Computed values

crystal & symmetry & system & method & cell volume per atom [A^3/atom] & measured \\
\hline
Ni$_6$SnSb & R$\bar{3}$m, rhombohedral & 2/2 superlattice & PET-OMat-S (machine-learned potential) & 12.9 & - \\
Mg$_2$ZnAs$_2$ & P3m1, trigonal & - & HSE06 & 20.1 & - \\
Ti$_4$GaCuZn$_6$ & P2/c, monoclinic & 2/2 superlattice & HSE06 & 15.0 & - \\
TaMnFe & Imma & - & r2SCAN & 12.6 & - \\
NiPtGe$_4$ & P2/m, monoclinic & 1/1 superlattice & HISS & 16.1 & - \\
ordered Mg$_{0.5}$Zn$_{0.5}$Se & Cmmm, orthorhombic & 1/1 superlattice & HSE06 & 25.9 & - \\
NiPtO$_4$ & P$\bar{3}$m1, trigonal & 3/3 superlattice & rVV10 & 11.1 & - \\
Nb2IrPtSi2 & Pmc21 & 1 + 1 superlattice & r2SCAN+rVV10+SOC & 14.8 & - \\
ZnSnTe$_2$ & P$\bar{3}$m1, trigonal & 3/3 superlattice & PET-OMat-S (machine-learned potential) & 28.3 & - \\
Ti3Ge & Cmcm & - & PBEsol & 15.5 & - \\
ordered InP$_{0.5}$As$_{0.25}$Sb$_{0.25}$ & I$\bar{4}$, tetragonal & - & PBEsol & 28.2 & - \\
Ir2Rh4Al3Ga3 & Pmmm & 2 + 2 superlattice & HSE12s & 13.2 & - \\
Ca2CuZn4Ge3 & P-4m2 & - & PET-OMAD-S (machine-learned potential) & 17.8 & - \\
Co$_4$Ag & R$\bar{3}$m, rhombohedral & - & r2SCAN & 12.2 & - \\
LaZrCo$_2$SiGe & P2/m, monoclinic & 1/1 superlattice & PBEsol & 17.5 & - \\
SrNiCuAu & Pm, monoclinic & 1/1 superlattice & PBEsol & 20.3 & - \\
inverse perovskite Ti$_3$InN & - & - & PET-OMat-S (machine-learned potential) & 14.9 & - \\
NbSiAs & P4/nmm, tetragonal & - & PET-OMat-S (machine-learned potential) & 16.4 & volume = 16.04 Å³/atom (diffraction) \\
B1 lead sulfide & - & - & SevenNet-0 (machine-learned potential) & 27.1 & volume = 26.15 Å³/atom (diffraction) \\
La$_2$FeRuAl$_6$ & P4/mmm, tetragonal & 1/1 superlattice & r2SCAN & 20.0 & - \\
AuCu$_2$S$_2$ & I4/mmm, tetragonal & - & MS0 & 17.2 & - \\
VMo2Si3C6 & P3m1 & - & PBEsol & 11.2 & - \\
BaSnN$_2$ & I$\bar{4}$2d, tetragonal & - & PBEsol & 18.1 & - \\
ordered SnMo$_{0.5}$W$_{0.5}$O$_4$ & Imm2, orthorhombic & 1/1 superlattice & CHGNet 0.3.0 (machine-learned potential) & 12.6 & - \\